DFT (PBEsol) run on Cd2S7Zn5 (space group R3m) finished: computed widest gap near the Fermi level = 1.415 eV, computed gap between filled and empty levels = 1.415 eV
DFT-LDA run on In3Se (space group R-3m) (remark: doubtful: it includes the strain energy of another functional's geometry) finished: formation energy = -0.21 eV per atom
r2SCAN meta-GGA run on Ti6CN2O3 (space group P-1), neutral N vacancy, 36-atom cell, from the pure elements finished: formation energy = 4.05 eV
BEEF-vdW run on Pt3Au2Cu4 (space group C2/m), (100) surface, 4.0 Å film (remark: doubtful: it includes the strain energy of another functional's geometry) finished: surface energy = 1.43 J/m²
WC run on GeTi, (001) slab, about 9 Å thick, with Hf for the outermost Ti finished: density of states within about 0.2 eV of the Fermi level = 0.379 states/eV per atom
HSE06 hybrid DFT run on Cd2Hg2MgSe5 (100) (space group I-4m2), 8.6 Å film (remark: doubtful: it includes the strain energy of another functional's geometry) finished: surface energy = 0.27 J/m²
vdW-DF2 run on In3Mg2S8Ti (space group R-3m), neutral sulfur-site vacancy (next to 3 In and 1 Mg), 28-atom cell, from the pure elements (remark: doubtful: it includes the strain energy of another functional's geometry) finished: formation energy = 2.02 eV
DFT (PBEsol) run on InIrO4 (space group I41md), neutral iridium-site vacancy, 24-atom cell finished: density of states within about 0.4 eV of the Fermi level = 0.558 states/eV per atom
r²SCAN+D3(BJ) run on Pt3S2Se8Ta2 (space group C2/m), 2D form, 2 layers finished: cleavage energy = 0.46 J/m²
r²SCAN+rVV10 run on CoPt6Sn (space group P4/mmm), neutral interstitial carbon atom, 32-atom cell finished: density of states within about 0.4 eV of the Fermi level = 0.657 states/eV per atom, spin polarisation near the Fermi level = 7.61 %, largest spin moment on one atom = 2.447 μB
DFT (PBEsol) run on rutile-type F2Pd (space group P42/mnm) finished: formation energy = -1.02 eV per atom [measured: formation enthalpy = -495 kJ/mol (at 298 K, by solution calorimetry)]
r2SCAN meta-GGA run on GeNiPd (space group P4/nmm), gallium-for-nickel substitution, 1 in 8 finished: density of states within about 0.4 eV of the Fermi level = 0.407 states/eV per atom